1. Ga3PAsSb [P3m1], -0.75% biaxial strain in the (0001) plane: PBEsol (remark: doubtful) density of electronic states g(E) within roughly 0.2 eV on either side of the Fermi level 0.032 states/eV per atom
2. alpha-diplatinum silicide: r²SCAN density of electronic states g(E) within roughly 0.2 eV on either side of the Fermi level 0.236 states/eV per atom, average vF 11.08 10⁵ m/s
3. PdHgPb₄ [I422], under uniaxial strain of -1% in the [001] direction: WC density of electronic states g(E) within roughly 0.2 eV on either side of the Fermi level 0.407 states/eV per atom
4. rock-salt tin antimonide [Fm3̄m], +1.6% biaxial strain parallel to (001): LDA (VWN) density of electronic states g(E) within roughly 0.2 eV on either side of the Fermi level 0.478 states/eV per atom, average vF 13.04 10⁵ m/s
5. NiAs-type titanium arsenide: SCAN density of electronic states g(E) within roughly 0.2 eV on either side of the Fermi level 0.758 states/eV per atom, average vF 2.955 10⁵ m/s
6. InGaSbI [P3m1]: rev-vdW-DF2 density of electronic states g(E) within roughly 0.2 eV on either side of the Fermi level 0.367 states/eV per atom
7. ZrPtSe₄ [P2/m], at 8 GPa: optB88-vdW (remark: doubtful) density of electronic states g(E) within roughly 0.2 eV on either side of the Fermi level 0.150 states/eV per atom
8. ZnSnBi₂ [R3m], +3% [112̄0]/[0001] shear strain: PBE density of electronic states g(E) within roughly 0.2 eV on either side of the Fermi level 0.170 states/eV per atom, average vF 5.656 10⁵ m/s, strain energy 1.080 meV atom⁻¹, shear stress component 0.277 GPa
9. TiW4 [Fmmm]: PBE density of electronic states g(E) within roughly 0.2 eV on either side of the Fermi level 0.679 states/eV per atom
10. indium monotelluride (InTe) [Fm3̄m], under uniaxial strain of -3% in the [001] direction, other dimensions fixed: PBE density of electronic states g(E) within roughly 0.2 eV on either side of the Fermi level 0.487 states/eV per atom, average vF 9.241 10⁵ m/s, uniaxial stress (tension positive) -2.944 GPa
11. CoNiAl₂ [P4/mmm], +1.2% biaxial strain parallel to (100): LDA density of electronic states g(E) within roughly 0.2 eV on either side of the Fermi level 0.546 states/eV per atom, average vF 3.965 10⁵ m/s, strain energy 2.131 meV atom⁻¹, average in-plane normal stress (+ tensile, − compressive) 2.837 GPa
12. WMoP2I2 [P-6m2], at 6 GPa: PBE+D3(BJ) density of electronic states g(E) within roughly 0.2 eV on either side of the Fermi level 0.485 states/eV per atom
13. IrNiSi₂ [Pmm2], +2% biaxial (001) strain at constant perpendicular cell length: r²SCAN density of electronic states g(E) within roughly 0.2 eV on either side of the Fermi level 0.282 states/eV per atom, average vF 5.528 10⁵ m/s
14. PtNi3Ge4 [Pm]: PBEsol density of electronic states g(E) within roughly 0.2 eV on either side of the Fermi level 0.328 states/eV per atom
15. WC-type molybdenum phosphide, under uniaxial strain of -3% in the [112̄0] direction, other dimensions fixed: LDA density of electronic states g(E) within roughly 0.2 eV on either side of the Fermi level 0.352 states/eV per atom, average vF 6.726 10⁵ m/s, strain energy 15.83 meV atom⁻¹, uniaxial stress (tension positive) -12.40 GPa
16. inverse perovskite La₃InN: PBEsol density of electronic states g(E) within roughly 0.2 eV on either side of the Fermi level 0.515 states/eV per atom
17. Ta₃Se₅S, two-dimensional crystal: PBE density of electronic states g(E) within roughly 0.2 eV on either side of the Fermi level 0.794 states/eV per atom
18. CoNi2Cu3 [Pmmm], -2% uniaxial strain along [010]: PBE density of electronic states g(E) within roughly 0.2 eV on either side of the Fermi level 0.804 states/eV per atom, spin polarization near the Fermi level -56.52 %, maximum spin magnetic moment on a single atom 1.737 Bohr magnetons, strain energy 1.486 meV atom⁻¹, uniaxial stress (tension positive) -1.974 GPa
19. FeVO4 [Cmmm]: LDA density of electronic states g(E) within roughly 0.2 eV on either side of the Fermi level 0.745 states/eV per atom, spin polarization near the Fermi level -57.37 %, maximum spin magnetic moment on a single atom 1.237 Bohr magnetons; vs experimental value: FeVO4 (P-1): ordered moment = 4.51 μB (for Fe, the largest of three sites, along the ellipse's major axis, at 2 K, by neutron diffraction)
20. NbPt₂Se₆ [C2/m]: vdW-DF-cx density of electronic states g(E) within roughly 0.2 eV on either side of the Fermi level 0.607 states/eV per atom
21. NbAl₂ [I4/mmm], at 9 GPa: PBE density of electronic states g(E) within roughly 0.2 eV on either side of the Fermi level 0.652 states/eV per atom, average vF 4.813 10⁵ m/s
22. Mn₃Co₃GaGe [P4mm], under uniaxial strain of +2% in the [001] direction: PBEsol density of electronic states g(E) within roughly 0.2 eV on either side of the Fermi level 0.931 states/eV per atom, spin polarization near the Fermi level 2.59 %, maximum spin magnetic moment on a single atom 2.228 Bohr magnetons, strain energy 0.637 meV atom⁻¹, uniaxial stress (tension positive) 0.758 GPa
23. rock-salt zirconium nitride [Fm3̄m], +1.5% biaxial strain parallel to (001): r²SCAN density of electronic states g(E) within roughly 0.2 eV on either side of the Fermi level 0.331 states/eV per atom, average vF 10.18 10⁵ m/s, strain energy 9.562 meV atom⁻¹, average in-plane normal stress (+ tensile, − compressive) 8.502 GPa
24. LiPd₄CuAl₂ [R3̄m]: PBE density of electronic states g(E) within roughly 0.2 eV on either side of the Fermi level 0.410 states/eV per atom
25. TaS2, sheet: MS2 density of electronic states g(E) within roughly 0.2 eV on either side of the Fermi level 0.481 states/eV per atom
26. TaMoSe₄, two-dimensional crystal, uniaxial strain of +3% in the sheet plane, transverse to the shortest primitive vector: rev-vdW-DF2 density of electronic states g(E) within roughly 0.2 eV on either side of the Fermi level 0.559 states/eV per atom
27. InGaNAs [R3m], +1.5% [0001]/[11̄00] shear strain: LAK (remark: doubtful: the k-mesh, or the interpolation on it, may be too coarse) density of electronic states g(E) within roughly 0.2 eV on either side of the Fermi level 0.069 states/eV per atom
28. Co₂CS [Pmn2₁], -0.5% biaxial strain parallel to (010): LDA density of electronic states g(E) within roughly 0.2 eV on either side of the Fermi level 0.758 states/eV per atom
29. Nb2B [I4/mcm]: LDA density of electronic states g(E) within roughly 0.2 eV on either side of the Fermi level 0.569 states/eV per atom
30. Sr₂TiRuO₆ [I4/m], +0.8% biaxial strain parallel to (001): PBEsol (remark: doubtful: the run may have ended in a false, metastable or unconverged electronic or spin state) density of electronic states g(E) within roughly 0.2 eV on either side of the Fermi level 0.553 states/eV per atom, maximum spin magnetic moment on a single atom 0.004 Bohr magnetons
31. MgCuH₃F [Amm2]: PBE density of electronic states g(E) within roughly 0.2 eV on either side of the Fermi level 0.081 states/eV per atom
32. ThCr2Si2-type PrCo₂Si₂, +0.8% biaxial strain parallel to (001): PBE density of electronic states g(E) within roughly 0.2 eV on either side of the Fermi level 1.438 states/eV per atom, maximum spin magnetic moment on a single atom 1.852 Bohr magnetons, average in-plane normal stress (+ tensile, − compressive) 0.162 GPa